{"formula": "B3N2As", "sg": "I-4m2", "case": "at 7.5 GPa", "xc": "HSE06", "calculated smallest direct gap [eV]": 1.933}
{"formula": "HgZn5S3Se3", "sg": "P3m1", "xc": "PBEsol", "calculated smallest direct gap [eV]": 0.772}
{"formula": "BaCa3Se4", "sg": "P63/mmc", "xc": "PBE0", "calculated smallest direct gap [eV]": 4.185}
{"formula": "germanium diiodide (GeI2)", "sg": "R-3m", "experiment": "GeI2 (P-3m1): band gap 2.59 eV (optical measurement)", "xc": "HSE06", "calculated smallest direct gap [eV]": 2.636}
{"formula": "Ba2SrSO6", "sg": "Fm-3m", "case": "at 4.5 GPa", "xc": "sX-LDA", "calculated smallest direct gap [eV]": 5.679}
{"formula": "AgCuCdSiSe4", "sg": "I-4", "case": "+3.6% uniaxial strain along [110]", "xc": "DD-r2SCANH", "calculated smallest direct gap [eV]": 1.269}
{"formula": "Ca4SeSF4", "sg": "C2/m", "xc": "r2SCAN", "calculated smallest direct gap [eV]": 3.574}
{"formula": "ordered Cd0.5Zn0.5S", "sg": "P-4m2", "xc": "r2SCAN", "calculated smallest direct gap [eV]": 1.924}
{"formula": "ordered Cd0.4Hg0.6Te", "sg": "I-4m2", "xc": "r2SCAN", "remark": "doubtful: the gap is so narrow that the bands may be crossed or inverted", "calculated smallest direct gap [eV]": 0.117}
{"formula": "SeF4", "sg": "P21", "case": "at 0.5 GPa", "xc": "rMS-RPBEl", "calculated smallest direct gap [eV]": 4.541}
{"formula": "chalcopyrite cadmium tin arsenide", "experiment": "band gap 0.27 eV (300 K, reflectance spectra)", "xc": "HISS", "calculated smallest direct gap [eV]": 0.625}
{"formula": "LiLuRuH6", "sg": "F-43m", "xc": "HLE16", "calculated smallest direct gap [eV]": 2.987}
{"formula": "Mg2Zn3Te5", "sg": "I-4m2", "case": "+0.75% uniaxial strain along [110]", "xc": "HSE06", "calculated smallest direct gap [eV]": 2.450}
{"formula": "ordered Mg0.75Zn0.25S0.75Se0.25", "sg": "P3m1", "xc": "mTASK", "calculated smallest direct gap [eV]": 4.217}
{"formula": "LiCdAs", "sg": "P63mc", "xc": "HSE06", "calculated smallest direct gap [eV]": 0.470}
{"formula": "thortveitite-type scandium pyrogermanate", "sg": "C2/m", "xc": "CAM-B3LYP", "calculated smallest direct gap [eV]": 9.588}
{"formula": "PNO2Cl6", "sg": "C2/m", "xc": "HISS", "calculated smallest direct gap [eV]": 2.993}
{"formula": "In2Ga2BAs5", "sg": "I-4m2", "case": "+1.5% uniaxial strain along [110]", "xc": "HISS", "calculated smallest direct gap [eV]": 0.910, "energy relative to the unstrained cell [meV/atom]": 1.413, "uniaxial stress, positive in tension [GPa]": 1.357}
{"formula": "ordered Cd0.2Zn0.8Se0.8Te0.2", "sg": "R3m", "case": "-1.6% biaxial strain in the (11-20) plane", "xc": "HSE06", "calculated smallest direct gap [eV]": 0.677, "energy relative to the unstrained cell [meV/atom]": 4.313, "mean in-plane stress, positive in tension [GPa]": -1.710}
{"formula": "Ga3AsSb2", "sg": "Pmm2", "xc": "mBJ", "calculated smallest direct gap [eV]": 0.636}
{"formula": "CuAlCOCl4", "sg": "P-1", "case": "-0.5% uniaxial strain along [100]", "xc": "mBEEF", "remark": "doubtful: the cell may not be fully relaxed", "calculated smallest direct gap [eV]": 4.194}
{"formula": "GaAl2As3", "sg": "I-4m2", "case": "at 3 GPa", "xc": "evGW0@r2SCAN", "calculated smallest direct gap [eV]": 2.145}
{"formula": "ordered Mg0.5Zn0.5Te", "sg": "I-42d", "xc": "HSEsol+SOC", "calculated smallest direct gap [eV]": 2.428}
{"formula": "LiScTe2", "sg": "P-3m1", "xc": "DSH", "calculated smallest direct gap [eV]": 2.456}
{"formula": "Cu2GeSSe2", "sg": "Cmc21", "case": "+1.2% biaxial strain in the (010) plane", "xc": "B3LYP", "calculated smallest direct gap [eV]": 1.134}
{"formula": "ordered Ge0.125Si0.875", "sg": "Cm", "case": "-2.4% biaxial strain in the (001) plane", "xc": "LC-ωPBE", "calculated smallest direct gap [eV]": 5.875, "energy relative to the unstrained cell [meV/atom]": 16.85, "mean in-plane stress, positive in tension [GPa]": -5.811}
{"formula": "In2TeS4", "sg": "C2/m", "case": "-2.25% biaxial strain in the (001) plane", "xc": "rVV10", "calculated smallest direct gap [eV]": 1.097}
{"formula": "zinc aluminum telluride (ZnAl2Te4)", "sg": "P-42m", "xc": "DD-r2SCANH", "calculated smallest direct gap [eV]": 2.639}
{"formula": "B4P2AsSb", "sg": "Amm2", "case": "at 5 GPa", "xc": "HSE12", "calculated smallest direct gap [eV]": 1.602}
{"formula": "InAl4P3As2", "sg": "Imm2", "case": "-3.6% biaxial strain in the (001) plane, other dimensions held", "xc": "TASK", "calculated smallest direct gap [eV]": 2.471}
{"formula": "CaSr2Br6", "sg": "R-3m", "xc": "SOGGA", "calculated smallest direct gap [eV]": 4.239}
{"formula": "BaPb3S4", "sg": "Cmmm", "case": "-1.6% uniaxial strain along [010]", "xc": "LDA", "calculated smallest direct gap [eV]": 0.726}